- CuPt (space group P4/mmm): DFT-PBE volume 13.9 Å³ per atom
- KNa<sub>2</sub>CuO<sub>2</sub> (space group No. 107): MACE-MPA-0 (machine-learned potential) shear modulus (Hill average) 7.86 GPa, Young's modulus (Hill average) 22.05 GPa, elastic constant C11 69.07 GPa, elastic constant C12 16.34 GPa, elastic constant C13 29.47 GPa, elastic constant C33 52.56 GPa
- 14H-SiC: AM05 (remark: doubtful: it includes the strain energy of another functional's geometry) energy of formation -0.26 eV per atom [expt.: SiC (cubic, beta, F-43m): formation enthalpy -65.3 kJ/mol (298.15 K)]
- tausonite (SrTiO<sub>3</sub>), +3% strain along the [001] axis, no transverse cell relaxation: rigid-ion Morse (force field) energy relative to the unstrained cell 7.804 meV/atom, uniaxial stress, positive in tension 6.559 GPa
- Co<sub>4</sub>Pd (space group No. 63), +1.5% strain applied along the [100] axis: DFT-PBE net moment 1.47 μB per atom
- W<sub>2</sub>Mo<sub>3</sub>N<sub>5</sub> (space group No. 187), under biaxial strain of -0.8% in the (0001) plane: DFT-PBEsol lattice constant a 2.823 Å, lattice constant c 14.34 Å, density 12.17 g/cm³, mean distance to the nearest neighbour 2.157 Å, shortest distance from N to its first shell of neighbours 2.144 Å, longest distance from N to its first shell of neighbours 2.204 Å
- In<sub>5</sub>P<sub>2</sub>As<sub>2</sub>Sb (space group No. 44), under biaxial strain of -1.5% in the (001) plane: DFT (LDA) volume 27.2 Å³ per atom
- AgCrS<sub>2</sub> (space group No. 160), collinear AFM, moments changing sign from one (10-10) plane to the next: DFT-PBE calculated band gap 0.81 eV
- FeNiBi<sub>2</sub> (space group No. 65), +1.2% strain applied along the [100] axis: DFT-PBEsol volume 19.6 Å³ per atom
- CuGaC2O6 (space group R-3): MACE-MPA-0 (machine-learned potential) lowest optical phonon at the zone centre (negative if imaginary) 84.89 cm⁻¹
- Cd<sub>3</sub>S<sub>2</sub>Se (space group No. 156): PET-MAD-S 1.6+D3(BJ) (machine-learned potential) volume 26.0 Å³ per atom
- InGa<sub>3</sub>Se<sub>3</sub>S (space group No. 156), at 2 GPa: PBE+D3 calculated band gap 0.70 eV
- CoCu (space group No. 25): PET-OMat-S (machine-learned potential) energy of formation 0.14 eV per atom
- Fe<sub>8</sub>CuNi<sub>3</sub> (space group No. 164), at 4 GPa: DFT-PBEsol density of states within about 0.4 eV of the Fermi level 1.175 states/eV per atom, spin polarisation near the Fermi level -22.44 %, largest spin moment on one atom 2.383 μB
- Bi3Sb3Se2STe6, sheet, +1.5% uniaxial strain in its plane, at right angles to a shortest lattice vector: DFT-PBE energy relative to the unstrained cell 0.983 meV/atom, uniaxial stress, positive in tension 0.723 N/m
- AsTaO<sub>4</sub> (space group No. 65), initialized in the P-1 phase: DFT-PBE volume 12.4 Å³ per atom
- HfGeSi<sub>2</sub>O<sub>8</sub> (space group No. 119), under biaxial strain of +0.8% in the (001) plane: MACE-MPA-0+D3(BJ) (machine-learned potential) volume 10.2 Å³ per atom
- hcp Al (space group P63/mmc), +1% biaxial strain in the (0001) plane: rVV10 volume 16.7 Å³ per atom [expt.: unstrained Al (Fm-3m): volume 16.41 Å³/atom (diffraction)]
- Ni<sub>3</sub>Pd (space group No. 225), at 7.5 GPa: DFT-PBE volume 11.8 Å³ per atom
- VSnSe<sub>4</sub>, 2D sheet, uniaxial strain of +1% in the sheet plane, transverse to the shortest primitive vector: DFT-PBEsol density of states within about 0.2 eV of the Fermi level 0.452 states/eV per atom, energy relative to the unstrained cell 0.724 meV/atom, uniaxial stress, positive in tension 0.624 N/m
- Co<sub>2</sub>PdNiGe<sub>4</sub> (space group No. 6): DFT-PBEsol shortest distance from Ni to its first shell of neighbours 2.361 Å, longest distance from Ni to its first shell of neighbours 2.874 Å
- Cd<sub>4</sub>ZnTe<sub>5</sub> (space group No. 8), under biaxial strain of -1% in the (001) plane: DFT-PBEsol longest distance from Zn to its first shell of neighbours 2.656 Å, strain normal to the (001) plane 1.117 %
- PbReSe4 (space group P3m1), at 0.5 GPa: rev-vdW-DF2 density of states within about 0.2 eV of the Fermi level 0.770 states/eV per atom, spin polarisation near the Fermi level 15.48 %, largest spin moment on one atom 0.736 μB
- Ti<sub>2</sub>TaMoSi<sub>4</sub> (space group No. 25): DFT (LDA) energy of formation -0.45 eV per atom
- NiPS3 (space group C2/m), +0.5% uniaxial strain along [100]: PBE+D3(BJ) lattice constant a 5.777 Å, lattice constant b 9.948 Å, lattice constant c 6.447 Å, density 3.488 g/cm³, mean distance to the nearest neighbour 2.113 Å, shortest distance from S to its first shell of neighbours 2.039 Å [expt.: NiPS3 (C2/m): a = 5.808, b = 10.095, c = 6.63 Å (powder X-ray diffraction, on the paper's own axes)]
- PHF<sub>2</sub> (space group No. 19), under biaxial strain of -1% in the (001) plane: PET-MAD-S 1.6+D3(BJ) (machine-learned potential) volume 13.0 Å³ per atom
- AgNiCu<sub>2</sub> (space group No. 8): DFT-PBEsol density 9.804 g/cm³, mean distance to the nearest neighbour 2.522 Å, lattice constant a 8.571 Å, lattice constant b 2.655 Å, lattice constant c 4.465 Å, β of the conventional cell 101.7 °
- CuAu-ordered CuInS<sub>2</sub> (space group No. 115), +1% strain applied along the [100] axis: HSE03 calculated band gap 0.89 eV [expt.: unstrained CuInS2 (chalcopyrite, I-42d): band gap 1.5 eV]
- tetragonal Cu<sub>2</sub>HgI<sub>4</sub>: DFT (LDA) volume 29.2 Å³ per atom [expt.: volume 32.45 Å³/atom (diffraction)]
- CrCl3, sheet: HSE03 calculated smallest direct gap 3.816 eV, largest spin moment on one atom 2.982 μB
- SnSi4Ge5 (space group I-4), -0.5% uniaxial strain along [001]: HSE06@PBE calculated smallest direct gap 1.841 eV
- TiTaMo<sub>6</sub> (space group No. 123), at 6 GPa: rSCAN density of states within about 0.2 eV of the Fermi level 0.538 states/eV per atom